First-principles data

Cu₂AlInO₄ (space group P2/m, #10) by r2SCAN → volume per atom 12 Å^3/atom
Y₃Pt₂Ga₄ (space group C2/m, #12) by PBEsol → volume per atom 20 Å^3/atom
LaPtGa₂Al₄ (space group P4/mmm, #123) by rMS-RPBEl → volume per atom 19 Å^3/atom
orthorhombic LaScO3 (space group Pnma) by MACE-MPA-0 (machine-learned potential) → volume per atom 14 Å^3/atom; vs observed: volume 13.31 Å³/atom (diffraction)
CaF2 (space group Fm-3m) by r2SCAN → volume per atom 13 Å^3/atom; vs observed: volume 13.50 Å³/atom (100 K, diffraction)
MgZnLa2Sn2 (space group Immm) by LDA → volume per atom 26 Å^3/atom
Ta₃Nb₃PdPt (space group R3, #146) by r2SCAN → volume per atom 17 Å^3/atom
InAl3As4 (space group P3m1) by r2SCAN → volume per atom 24 Å^3/atom
Nb₄C₅ (space group I4/m, #87) by PBEsol → volume per atom 12 Å^3/atom
Pt₃RhAl₄ (space group Im-3m, #229) by MACE-MPA-0 (machine-learned potential) → volume per atom 14 Å^3/atom
Ni4Bi2Sb2AsP3 (space group P1) by r2SCAN → volume per atom 18 Å^3/atom
NbIr₃Al₂ (space group P4/mmm, #123) by PBEsol → volume per atom 14 Å^3/atom
Pt₆Ge₃Si (space group Amm2, #38) by PET-OMat-S (machine-learned potential) → volume per atom 16 Å^3/atom
Al2InSb3 (space group Cmc21) by PBEsol → volume per atom 31 Å^3/atom
YGaO₃ (space group R-3c, #167) by r2SCAN → volume per atom 11 Å^3/atom
Pb3CdS4 (space group Imm2) by optB88-vdW → volume per atom 27 Å^3/atom
MgFeF₄ (space group C2/c, #15) by r2SCAN → volume per atom 11 Å^3/atom
Zn₃Al₄Ga (space group R-3m, #166) by r2SCAN → volume per atom 16 Å^3/atom
Rh6CuAg7 (space group Amm2) by MACE-MPA-0 (machine-learned potential) → volume per atom 16 Å^3/atom
In₂GaAl₂B₃P₈ (space group P222, #16) by MACE-MPA-0 (machine-learned potential) → volume per atom 18 Å^3/atom
PtS₂ (space group R-3m, #166) by HSE06+D3 → volume per atom 19 Å^3/atom; vs observed: PtS2 (P-3m1): volume 18.26 Å³/atom (diffraction)
Hf₃Ni₂Si₄ (space group C2/m, #12) by r2SCAN → volume per atom 15 Å^3/atom
Ta₄Ru₅Co (space group C2/m, #12) by r2SCAN → volume per atom 15 Å^3/atom
FrCdP (space group P4/nmm, #129) by HSE06 → volume per atom 32 Å^3/atom